With r2SCAN meta-GGA, we obtain for La2H4Se (P-3m1) a bulk modulus K of 67 GPa.
Calculations on orthorhombic Sc$_{5}$Pt$_{4}$Si$_{6}$ (No. 71) with r2SCAN meta-GGA yield an average volume per atom of 16.6 Å³/atom.
With r2SCAN meta-GGA, we obtain for orthorhombic MgCd$_{2}$MnTe$_{4}$ (No. 25) a formation energy of -0.69 eV/atom.
With r2SCAN meta-GGA, we obtain for monoclinic AgZnGaSe$_{3}$ (001) (No. 8) an E$_{surf}$ of 0.42 J/m².
With r2SCAN meta-GGA, we obtain for orthorhombic AgCd$_{2}$GaS$_{4}$ (No. 31) a shear elastic modulus of 19 GPa and an E-modulus of 51 GPa.
With RPBE, we obtain for A15 Nb$_{3}$Te (110) a RPBE ΔE$_{ads}$(*H) of -0.78 eV, a RPBE ΔE$_{ads}$(*N) of -2.04 eV and a RPBE adsorption energy difference E$_{ads}$(H) − E$_{ads}$(N) of 1.265 eV.
With r2SCAN meta-GGA, we obtain for Zr12Al8N3 (R32) a formation energy of -0.83 eV/atom.
Calculations on orthorhombic HfGe (No. 62) with r2SCAN meta-GGA yield a total magnetic moment per atom of 0.00 Bohr magnetons per atom.
With r2SCAN meta-GGA, we obtain for tetragonal Au$_{2}$Be (No. 139) a formation energy of -0.12 eV/atom.
Calculations on orthorhombic NbGaGe (100) (No. 43) with r2SCAN meta-GGA (remark: on (100), with the saddle 0.14 eV below the gas) yield a H$_{2}$ dissociation barrier starting from the gas-phase molecule at the r2SCAN level of 0 eV.
With r²SCAN+rVV10, we obtain for rhombohedral Au$_{2}$BiSb$_{3}$ (No. 148) a shear elastic modulus of 28 GPa and an E-modulus of 76 GPa.
With r2SCAN meta-GGA, we obtain for monoclinic TlSc$_{31}$O$_{32}$(O$_{2}$)$_{16}$ (No. 8) a formation energy of -3.06 eV/atom.
Calculations on tetragonal Sr$_{2}$Cu$_{6}$P$_{5}$ (No. 139) with r2SCAN meta-GGA yield an average volume per atom of 15.8 Å³/atom. When it is measured, the volume is 16.06 Å³/atom (293 K, diffraction).
With r2SCAN meta-GGA, we obtain for ThSiO4 (I41/amd) an ion-clamped dielectric constant (r²SCAN) of 3.51.
With r²SCAN+rVV10, we obtain for full-Heusler Ru$_{2}$TiGe (100) an E$_{surf}$ of 3.22 J/m².
Calculations on Cr8ZrMo7F48 (R-3) with r²SCAN+U (remark: the magnetic order is undecided) yield a largest atom-resolved magnetic moment of 2.51 μ_B, a magnetization of 0.06 T, a spin polarization ratio at the Fermi energy (absolute value) of 100 % and an energy gain of the FM state over the most stable alternative spin configuration of -9 meV per magnetic atom.